Simulation summary

With RPBE, we obtain for tetragonal ordered Ba₀.₅Sr₀.₅TiO₃ (space group No. 99) (uniaxially strained by +1.2% along [100]) a volume of 13.3 Å³/atom.

With SevenNet-l3i5 (machine-learned potential), we obtain for SrPbHf2O6 (space group P4/mmm) a shear modulus (Hill average) of 87.56 GPa, a Young's modulus (Hill average) of 223.1 GPa, an elastic constant C11 of 326.8 GPa, an elastic constant C12 of 82.63 GPa, an elastic constant C13 of 83.67 GPa and an elastic constant C33 of 326.8 GPa.

With DFT (PBEsol), we obtain for monoclinic W₂MoSi₆ (space group No. 12) ((001) biaxial strain, ε = -0.5%) a lattice constant a of 11.91 Å, a lattice constant b of 4.507 Å, a lattice constant c of 4.529 Å, a density of 8.787 g/cm³, a mean distance to the nearest neighbour of 2.590 Å and a shortest distance from W to its first shell of neighbours of 2.595 Å.

Calculations on hexagonal Sn (space group No. 194) with TPSS yield a density of states within about 0.2 eV of the Fermi level of 0.042 states/eV per atom.

Calculations on tetragonal ordered Zr₀.₅Ti₀.₅N (space group No. 123) (uniaxially strained by -1.5% along [001]) with r²SCAN+rVV10 yield a density of states within about 0.2 eV of the Fermi level of 0.386 states/eV per atom and a mean Fermi velocity of 7.884 10⁵ m/s.

With PBE+D3(BJ), we obtain for Al2TeSe (space group R3m) (remark: doubtful) a mean electron effective mass of 0.40 m_e.

Calculations on Ag2SnWS6 (space group R3) with DFT (PBE) yield a density of 5.558 g/cm³, a mean distance to the nearest neighbour of 2.417 Å, a lattice constant a of 6.562 Å, a lattice constant c of 17.08 Å and a mean distance from the Sn site to its 6 nearest neighbours of 2.713 Å.

Calculations on rhombohedral Ta₄Nb₃C₇ (space group No. 160) ((0001) biaxial strain, ε = +1%) with PET-OMat-S (machine-learned potential) yield an energy relative to the unstrained cell of 3.432 meV/atom and a mean in-plane stress, positive in tension of 4.845 GPa.

With PBE+U, we obtain for orthorhombic CsMnAuF₆ (space group No. 74) a largest spin moment on one atom of 3.630 μB.

Calculations on edgarbaileyite (Hg₆Si₂O₇) (uniaxially strained by -0.5% along [010]) with DFT (PBEsol) yield a volume of 16.8 Å³/atom. In experiments on unstrained Hg6Si2O7 (C2/m), the volume is 16.74 Å³/atom (diffraction).

Calculations on orthorhombic ordered Ge₀.₇₅Si₀.₂₅O₂ (space group No. 71) with r2SCAN meta-GGA yield a lattice constant a of 5.657 Å, a lattice constant b of 6.152 Å, a lattice constant c of 6.170 Å, a density of 5.785 g/cm³ and a mean distance to the nearest neighbour of 1.827 Å.

With HSE06@PBE, we obtain for rhombohedral ordered AlP₀.₅As₀.₅ (space group No. 160) (uniaxially strained by -0.5% along [0001]) a calculated smallest direct gap of 2.997 eV.

Calculations on TiTaRu2 (space group P4/mmm) with DFT (PBE) yield a volume of 15.3 Å³/atom.

Calculations on monoclinic Mg₂CdO₃ (space group No. 12) ((100) biaxial strain, ε = -1.5%) with DFT (PBEsol) yield a hole mass (harmonic mean over directions) of 1.314 m_e, an energy relative to the unstrained cell of 4.485 meV/atom and a mean in-plane stress, positive in tension of -4.436 GPa.

With DFT-LDA, we obtain for tetragonal ZrAuSiAs (space group No. 129) a density of states within about 0.2 eV of the Fermi level of 0.220 states/eV per atom.

With GW (G0W0 from PBEsol), we obtain for h-ScN a calculated smallest direct gap of 2.185 eV. When ScN (rock-salt, Fm-3m) is measured, the smallest direct gap is 2.1 eV.